[Stillinger-Weber (force field)] monoclinic Cd₈TeSe₄S₃ (Cm, #8): compression modulus = 55 GPa
[r²SCAN] triclinic In₃Al₃P₅As (P1, #1), neutral missing phosphorus atom (site 4 of 5), 24-atom simulation cell: theoretical largest energy gap near the Fermi level = 0.544 eV, theoretical occupied-unoccupied gap = 0.000 eV
[r2SCAN+SOC] Zr2Si (I4/mmm), (001) surface, 7.6 Å film: WF = 3.18 eV
[HSE12s] PtPd3In4 (R3), Co substituting for Pd, 1 in 12 (remark: doubtful): DOS within ~0.4 eV of EF = 0.180 states/eV per atom
[r²SCAN] Fr3Cu3As2 (R-3m), Sn substituting for As, 1 in 8: substitutional energy = 1.65 eV
[PBEsol] Heusler ScPd₂Ga, (1 1 0) face, 11.1 Å thick film: WF = 4.03 eV
[HSE06] rocksalt TiC, germanium at the titanium position, 1 out of 16: DOS within ~0.4 eV of EF = 0.100 states/eV per atom
[PBEsol] orthorhombic hafnium titanium chromium silicide Hf₃TiCr₂Si₄ (Amm2, #38): V/N = 15.2 Å^3/atom
[r²SCAN] monoclinic HfNb₃C₂N₂ (Cm, #8): DOS within ~0.2 eV of EF = 0.363 states/eV per atom
[SevenNet-0 (machine-learned potential)] tetragonal Sr₂Ti₂AsSbOF₂ (I4mm, #107) (remark: without LO-TO splitting): ω_max(Γ) = 283 cm-1
[HSE06] tetragonal thallium mercury tin selenide Tl₂HgSnSe₄ (I4̄2m, #121), copper at the mercury position, 1 out of 4: theoretical largest energy gap near the Fermi level = 1.155 eV, theoretical occupied-unoccupied gap = 0.000 eV [experimental value: undoped Tl2HgSnSe4 (I-42m): band gap 1.26 eV]
[HSE06] monoclinic cesium aluminum selenide CsAlSe₂ (C2/c, #15): V/N = 35.6 Å^3/atom
[HSE06] tetragonal magnesium cadmium telluride Mg₃CdTe₄ (P4̄m2, #115), antimony at the tellurium position (next to 2 Cd and 2 Mg), 1 out of 16 (remark: doubtful: it includes the strain energy of another functional's geometry): substitutional energy = 2.36 eV
[HSE06] Ba2WO3F4 (Cc), H substituting for O (site 2 of 3), 1 in 12: substitutional energy = 3.91 eV
[HSEsol] orthorhombic intermetallic Ca₆Cu₂PdAu₃ (Cmmm, #65): theoretical band gap = 0.00 eV
[EAM (force field)] ZrCuAl (P-62m) (remark: doubtful: it relaxed to a cell whose proportions differ from the given one's by over 8%): compression modulus = 118 GPa
[PET-OMAD-S (machine-learned potential)] rhombohedral copper bismuth phosphide Cu₄BiP₁₀ (R3m, #160), tin at the bismuth position, 1 out of 4: substitutional energy = -0.59 eV
[LDA] tetragonal vanadium molybdenum silicide VMo₄Si₃ (I4/mcm, #140) (remark: doubtful: it includes the strain energy of another functional's geometry): ΔEf = -0.52 eV per atom
[r²SCAN] Cr3Ir (Pm-3n), Ag substituting for Ir, 1 in 8: substitutional energy = 2.88 eV
[LDA] trigonal SiSb₄Te₇ (P3̄m1, #164), bismuth at the silicon position, 1 out of 4 (remark: doubtful: it includes the strain energy of another functional's geometry): substitutional energy = -0.27 eV
[PBEsol+DMFT] NaMnBi (P4/nmm), As substituting for Bi, 1 in 8: largest long-lived d-shell local moment in the paramagnetic state = 4.635 μ_B, maximum equal-time d-shell moment = 4.676 μ_B
[N12] tetragonal rubidium nickel fluoride Rb₂NiF₄ (I4/mmm, #139), neutral missing nickel atom, 28-atom simulation cell: cell spin magnetic moment = 0.002 μ_B, maximum atom-resolved spin moment = 1.188 μ_B
[r²SCAN] ScCr6Ge6 (P6/mmm), (10-11) surface, 11.5 Å film (remark: doubtful: the cells may be in different spin or electronic states, so their differences needn't come from the stated change): surface formation energy = 1.84 J/m^2
[rev-vdW-DF2] trigonal calcium copper zinc antimonide Ca₃Cu₂Zn₂Sb₄ (P3̄m1, #164), gallium at the zinc position, 1 out of 6: DOS within ~0.4 eV of EF = 0.187 states/eV per atom